DFT results

Cd₆S₅Te (P3m1) by PET-OMat-S (machine-learned potential) => compression modulus 49 GPa
IrPdGe (P4/nmm) by SevenNet-l3i5 (machine-learned potential) (remark: doubtful: the cell is unstable against strain in DFT) => compression modulus 142 GPa
CuAgTi₃TeP₆O₂₄ (R3) by MACE-MPA-0 (machine-learned potential) => compression modulus 85 GPa
KH₂OBr₂Cl (Pc) by MACE-MPA-0 (machine-learned potential) => compression modulus 6 GPa
BeTiNi₂ (P4/mmm) by PBEsol => compression modulus 183 GPa
B₆AsN₅ (P31m) by PBEsol => compression modulus 305 GPa
ordered Sn₀.₂Si₀.₈C (R3m) by GFN1-xTB (tight binding) => compression modulus 200 GPa
Be₂MgZn₂O₅ (Cm) by MACE-MPA-0+D3(BJ) (machine-learned potential) => compression modulus 144 GPa
BaSrRuO₄ (I4mm) by MACE-MPA-0 (machine-learned potential) => compression modulus 103 GPa
Se₂S (C2) by PBE+D3(BJ) => compression modulus 22 GPa
ordered MgSi₀.₅Ge₀.₅O₃ (Cm) by SevenNet-l3i5 (machine-learned potential) => compression modulus 114 GPa
Sb₂SeTe₂ (Pm) by MACE-MPA-0+D3(BJ) (machine-learned potential) => compression modulus 33 GPa [measured: Sb2SeTe2 (R-3m): bulk modulus 44 GPa (powder, high-pressure X-ray diffraction)]